{"formula": "Nb2WMn", "sg": "P4/mmm", "xc": "DFT-r2SCAN", "V/N [Å³/atom]": 16.2}
{"formula": "NiRu₃P₈", "sg": "P2/m, #10", "xc": "DFT-r2SCAN", "V/N [Å³/atom]": 14.4}
{"formula": "KDyS₂", "sg": "R-3m, #166", "xc": "r2SCAN+rVV10", "V/N [Å³/atom]": 25.4, "experimental value": "volume 25.68 Å³/atom (294 K, diffraction)"}
{"formula": "Tl₂BaSe₂", "sg": "R-3m, #166", "xc": "r2SCAN+rVV10", "V/N [Å³/atom]": 33.3}